Calculated properties

Ga<sub>3</sub>Sc<sub>2</sub>La (P4/mmm), (001) in-plane biaxial strain of +1.6% by HISS → volume per atom 21.5 Å³/atom
SnGe<sub>4</sub>C (Imm2), 3 GPa by SCAN → DOS near E<sub>F</sub> (about ±0.2 eV) 0.128 states/eV per atom
In4BiSb3 (I4mm), at 1.5 GPa by DFT (r2SCAN) → frequency of the lowest Γ-point optical mode (negative values denote imaginary frequencies) 34.52 cm-1
Mg<sub>3</sub>Te<sub>2</sub>S (Cc), 1.5 GPa by DFT (PBEsol) (remark: without LO-TO splitting) → maximum zone-center phonon frequency (no LO-TO splitting) 340 cm-1
Gd<sub>6</sub>As<sub>2</sub>PSb<sub>3</sub> (C2/m) by HSE12 → net magnetization 3.50 Bohr magnetons per atom
ZnSrC<sub>2</sub>O<sub>6</sub> (R-3), (10-10) in-plane biaxial strain of +1.5% by DFT (PBEsol) → ε(0) 11.9
Zr₂Ir₂BiSb (P4̄m2) by DFT (PBEsol) (remark: doubtful) → mean electronic dielectric constant ε<sub>∞</sub> 17.71, static refractive index n(0) averaged over directions 4.208
Zn<sub>2</sub>NiCoZr<sub>2</sub>Sc<sub>2</sub> (I4mm) by PET-OMat-S (machine-learned potential) → volume per atom 17.3 Å³/atom
ZnNi<sub>2</sub>Y (R-3m) by hybrid DFT (HSE06) → volume per atom 16.4 Å³/atom
TlGa2AlAs4 (I-42m) by r2SCAN+SOC → direction-averaged hole mass m<sub>h</sub> (harmonic mean) 0.088 m₀
MgCdZnTe3 (R3m) by DFT (PBEsol) → volume per atom 31.8 Å³/atom
CuAt (F-43m) by PET-MAD-S 1.6 (machine-learned potential) → ΔE<sub>f</sub> -0.13 eV per atom
SrBa<sub>2</sub>H<sub>3</sub>O<sub>3</sub>Br<sub>3</sub> (R3), +2% axial strain along [11-20] at fixed cross-section by r2SCAN+D3(BJ) → calculated E<sub>g</sub> 4.78 eV
Pt<sub>2</sub>Zr<sub>3</sub>HfN<sub>2</sub> (P3m1) by r2SCAN+rVV10 → DOS near E<sub>F</sub> (about ±0.2 eV) 0.706 states/eV per atom
Bi<sub>4</sub>CaSrO<sub>8</sub> (Cm) by HSE06+D3(BJ) → calculated E<sub>g</sub> 3.71 eV
Zn<sub>3</sub>STe<sub>2</sub> (P6<sub>3</sub>mc) by DFT (r2SCAN) → ΔE<sub>f</sub> -0.63 eV per atom
GaIn<sub>3</sub>Se<sub>4</sub> (R3m), (0001) in-plane biaxial strain of +1.5% by HSE06+D3(BJ) → calculated E<sub>g</sub> 0.79 eV
c-titanium disulfide by PET-MAD-S 1.6+D3(BJ) (machine-learned potential) → volume per atom 19.0 Å³/atom; vs expt.: TiS2 (C2/m): volume 39.12 Å³/atom (diffraction)
Al<sub>5</sub>AsSb<sub>4</sub> (R3m), 1.5 GPa by hybrid DFT (HSE06) → calculated E<sub>g</sub> (direct) 1.169 eV
HgCd<sub>3</sub>S<sub>2</sub>Te<sub>2</sub> (R3m) by DFT (PBEsol) → ΔE<sub>f</sub> -0.39 eV per atom
WSnSSe<sub>3</sub> (P3m1) by r2SCAN+rVV10 (remark: without LO-TO splitting) → maximum zone-center phonon frequency (no LO-TO splitting) 366 cm-1
CaLiP (P-62m) by PET-MAD-S 1.6+D3(BJ) (machine-learned potential) (remark: without LO-TO splitting) → maximum zone-center phonon frequency (no LO-TO splitting) 392 cm-1
In₂GaAlP₄ (I4̄2m, No. 121) by DFT (PBEsol) (remark: without LO-TO splitting) → maximum zone-center phonon frequency (no LO-TO splitting) 403 cm-1
Zn<sub>5</sub>MgS<sub>2</sub>Se<sub>4</sub> (Cm), ε_[001] = -0.5%, uniaxial by DFT (PBEsol) → calculated E<sub>g</sub> 1.55 eV